{"formula": "SrLaAu2P2", "sg": "P-3m1, no. 164", "xc": "HSE12s", "average DOS within approximately ±0.2 eV of the Fermi level [states/eV per atom]": 0.314}
{"formula": "tetragonal BaO2", "xc": "DFT-r2SCAN", "a-axis length [Å]": 3.809, "density [g/cc]": 5.651, "mean nearest-neighbor separation [Å]": 1.889, "min. O–1NN distance [Å]": 1.492, "longest center-to-vertex distance in the O coordination polyhedron [Å]": 1.492, "experimental value": "a = 3.816, c = 6.851 Å (C11, tetragonal), density = 5.43 g/cm³ (tetragonal)"}
{"formula": "ordered Ga0.25Al0.75N", "sg": "R3m, no. 160", "case": "pressure: 4 GPa", "xc": "N12-SX", "theoretical minimum vertical band gap [eV]": 4.772, "experimental value": "Ga0.25Al0.75N (alloy, wurtzite, P63mc): band gap = 5.25 eV (film, 300 K, deep-UV photoluminescence)"}
{"formula": "ZrPt2S6", "sg": "C2/m, no. 12", "xc": "r²SCAN+D3(BJ)", "remark": "doubtful", "conduction-band effective mass [m_0]": 0.81}